Computed values

Q: What does PET-OMAD-S+D3(BJ) (machine-learned potential) give for WSSe (space group P-3m1)?
A: The G_Hill is 47.47 GPa, the Young's modulus E in the Hill approximation is 118.9 GPa, the stiffness matrix element C11 is 245.0 GPa, the stiffness matrix element C12 is 64.70 GPa, the stiffness matrix element C13 is 28.83 GPa and the stiffness matrix element C33 is 87.42 GPa.

Task: estimate the PET-MAD-S 1.6 (machine-learned potential) result for Sc6InN7 (space group Immm).
Answer: G_Hill 150.8 GPa and Young's modulus E in the Hill approximation 359.7 GPa

Q: What does r2SCAN give for ordered Si0.5Ge0.5 (space group P3m1)?
A: The G_Hill is 62.40 GPa, the Young's modulus E in the Hill approximation is 150.3 GPa, the stiffness matrix element C11 is 174.2 GPa, the stiffness matrix element C12 is 48.20 GPa and the stiffness matrix element C13 is 30.11 GPa.

Task: estimate the PET-OMAD-S (machine-learned potential) result for Pb6SSe3Te2 (space group Pm).
Answer: G_Hill 22.92 GPa, Young's modulus E in the Hill approximation 59.09 GPa, Poisson's ratio νH in the Hill approximation 0.289, polycrystalline longitudinal elastic wave velocity vl 3.055 km s⁻¹, speed of sound (shear waves, polycrystal) 1.664 km s⁻¹ and θD^el 178.8 K

Q: What does PET-OMat-S (machine-learned potential) give for HfV3O8 (space group Pmmm)?
A: The G_Hill is 105.1 GPa, the Young's modulus E in the Hill approximation is 272.0 GPa, the Poisson's ratio νH in the Hill approximation is 0.294, the polycrystalline longitudinal elastic wave velocity vl is 7.882 km s⁻¹, the speed of sound (shear waves, polycrystal) is 4.255 km s⁻¹ and the θD^el is 636.7 K.

Q: What does PET-MAD-S 1.6 (machine-learned potential) give for BaSrMg4Sb4 (space group P-3m1)?
A: The G_Hill is 25.79 GPa, the Young's modulus E in the Hill approximation is 62.92 GPa, the stiffness matrix element C11 is 71.76 GPa, the stiffness matrix element C12 is 21.57 GPa, the stiffness matrix element C13 is 20.40 GPa and the stiffness matrix element C33 is 68.91 GPa.

Task: estimate the LDA result for trigonal Mg3Bi2.
Answer: G_Hill 16.96 GPa, Young's modulus E in the Hill approximation 45.00 GPa, stiffness matrix element C11 68.11 GPa, stiffness matrix element C12 39.93 GPa, stiffness matrix element C13 25.35 GPa and stiffness matrix element C33 71.94 GPa
In the lab, Mg3Bi2 (P-3m1) shows a shear modulus of 13.4 GPa (resonant ultrasound spectroscopy) and a Young's modulus of 36 GPa (by resonant ultrasound spectroscopy).

Q: What does MACE-MPA-0 (machine-learned potential) give for Ni6PbSb (space group P4/mmm)?
A: The G_Hill is 67.72 GPa, the Young's modulus E in the Hill approximation is 177.0 GPa, the stiffness matrix element C11 is 224.2 GPa, the stiffness matrix element C12 is 115.8 GPa, the stiffness matrix element C13 is 117.0 GPa and the stiffness matrix element C33 is 226.3 GPa.

Task: estimate the PET-OMAD-S+D3(BJ) (machine-learned potential) result for ordered In0.75Al0.25P (space group Pmm2).
Answer: G_Hill 32.17 GPa, Young's modulus E in the Hill approximation 84.32 GPa, Poisson's ratio νH in the Hill approximation 0.311, Vickers hardness (empirical model) 4.857 GPa, polycrystalline longitudinal elastic wave velocity vl 5.160 km s⁻¹ and speed of sound (shear waves, polycrystal) 2.705 km s⁻¹

Q: What does Stillinger-Weber (force field) give for ZnSe?
A: The G_Hill is 26.91 GPa, the Young's modulus E in the Hill approximation is 70.59 GPa, the stiffness matrix element C11 is 92.64 GPa, the stiffness matrix element C12 is 47.46 GPa, the stiffness matrix element C44 is 30.24 GPa and the Poisson's ratio νH in the Hill approximation is 0.312.
Experimentally, it has a shear modulus of 29.1 GPa, a Young's modulus of 69 GPa, a C11 of 85.9 GPa (zinc blende), a C12 of 48.8 GPa (cubic ZnS structure), a C44 of 39.84 GPa (cubic, single crystal, 300 K, ultrasonic) and a Poisson's ratio of 0.28 (sphalerite, CVD material).

Q: What does PET-OMat-S (machine-learned potential) give for IrNi3Cu2Al4 (space group P3m1)?
A: The G_Hill is 46.97 GPa, the Young's modulus E in the Hill approximation is 126.8 GPa, the stiffness matrix element C11 is 206.2 GPa, the stiffness matrix element C12 is 123.0 GPa, the stiffness matrix element C13 is 84.77 GPa and the stiffness matrix element C33 is 271.8 GPa.

Task: estimate the PET-OMat-S (machine-learned potential) result for TiMoMn2 (space group Fm-3m).
Answer: G_Hill 100.3 GPa, Young's modulus E in the Hill approximation 260.9 GPa, stiffness matrix element C11 406.5 GPa, stiffness matrix element C12 123.8 GPa, stiffness matrix element C44 79.48 GPa and Poisson's ratio νH in the Hill approximation 0.301

Q: What does LDA give for hexagonal K3Bi (space group P63/mmc)?
A: The G_Hill is 7.25 GPa, the Young's modulus E in the Hill approximation is 18.34 GPa, the stiffness matrix element C11 is 25.99 GPa, the stiffness matrix element C12 is 10.92 GPa and the stiffness matrix element C13 is 3.70 GPa.

Q: What does PET-OMat-S (machine-learned potential) give for CoNi2B3 (space group Amm2)?
A: The G_Hill is 115.1 GPa, the Young's modulus E in the Hill approximation is 302.4 GPa, the Poisson's ratio νH in the Hill approximation is 0.314, the polycrystalline longitudinal elastic wave velocity vl is 7.637 km s⁻¹, the speed of sound (shear waves, polycrystal) is 3.980 km s⁻¹ and the θD^el is 664.4 K.

Q: What does PET-OMAD-S (machine-learned potential) give for Sc2TaNbN4 (space group P-6m2) (ordered, space group P-6m2, 20% unlike pairs)?
A: The G_Hill is 153.0 GPa, the Young's modulus E in the Hill approximation is 381.5 GPa, the stiffness matrix element C11 is 451.5 GPa, the stiffness matrix element C12 is 146.8 GPa, the stiffness matrix element C13 is 145.2 GPa and the stiffness matrix element C33 is 484.5 GPa.

Q: What does PET-OMat-S (machine-learned potential) give for Au4InAgSn6 (space group P3m1)?
A: The G_Hill is 10.29 GPa, the Young's modulus E in the Hill approximation is 29.15 GPa, the stiffness matrix element C11 is 68.64 GPa, the stiffness matrix element C12 is 56.64 GPa, the stiffness matrix element C13 is 48.21 GPa and the stiffness matrix element C33 is 81.78 GPa.

Q: What does GFN1-xTB (tight binding) give for Sn3Ge4Si5 (space group P3m1)?
A: The G_Hill is 28.37 GPa, the Young's modulus E in the Hill approximation is 74.14 GPa, the stiffness matrix element C11 is 103.7 GPa, the stiffness matrix element C12 is 41.43 GPa, the stiffness matrix element C13 is 38.87 GPa and the stiffness matrix element C33 is 131.5 GPa.

Q: What does PBE give for α-CsPbI3 (space group Pm-3m)?
A: The G_Hill is 6.60 GPa, the Young's modulus E in the Hill approximation is 17.25 GPa, the stiffness matrix element C11 is 35.12 GPa, the stiffness matrix element C12 is 4.72 GPa and the stiffness matrix element C44 is 3.48 GPa.

Task: estimate the MACE-MPA-0 (machine-learned potential) result for Ta3VC2 (space group P63/mmc).
Answer: G_Hill 80.38 GPa, Young's modulus E in the Hill approximation 218.4 GPa, stiffness matrix element C11 398.9 GPa, stiffness matrix element C12 230.2 GPa, stiffness matrix element C13 170.5 GPa and stiffness matrix element C33 382.9 GPa

Q: What does GFN1-xTB (tight binding) give for 2H-WSe2?
A: The G_Hill is 40.08 GPa, the Young's modulus E in the Hill approximation is 96.75 GPa, the stiffness matrix element C11 is 183.2 GPa, the stiffness matrix element C12 is 24.10 GPa and the stiffness matrix element C13 is 11.90 GPa.
As measured, WSe2 (P63/mmc) has a Young's modulus of 258.6 GPa (monolayer).

Q: What does RPBE give for B3 ZrC?
A: The G_Hill is 39.49 GPa, the Young's modulus E in the Hill approximation is 108.8 GPa, the stiffness matrix element C11 is 179.0 GPa, the stiffness matrix element C12 is 134.2 GPa and the stiffness matrix element C44 is 57.72 GPa.
When ZrC (cubic, Fm-3m) is measured, the shear modulus is 170 GPa (293 K, polycrystal average from single-crystal data) and the Young's modulus is 410 GPa.

Task: estimate the PET-OMat-S (machine-learned potential) result for PtNiCo2 (space group C2/m).
Answer: G_Hill 95.27 GPa, Young's modulus E in the Hill approximation 244.4 GPa, Poisson's ratio νH in the Hill approximation 0.282, polycrystalline longitudinal elastic wave velocity vl 4.991 km s⁻¹, speed of sound (shear waves, polycrystal) 2.748 km s⁻¹ and θD^el 395.8 K

Task: estimate the MACE-MPA-0 (machine-learned potential) result for Co3HgC (space group Pm-3m).
Answer: G_Hill 81.72 GPa, Young's modulus E in the Hill approximation 213.4 GPa, stiffness matrix element C11 310.7 GPa, stiffness matrix element C12 118.9 GPa and stiffness matrix element C44 73.43 GPa

Task: estimate the PET-OMAD-S (machine-learned potential) result for RhCuAl4 (space group P4/mmm).
Answer: G_Hill 51.42 GPa, Young's modulus E in the Hill approximation 133.6 GPa, stiffness matrix element C11 191.6 GPa, stiffness matrix element C12 39.26 GPa, stiffness matrix element C13 85.00 GPa and stiffness matrix element C33 212.3 GPa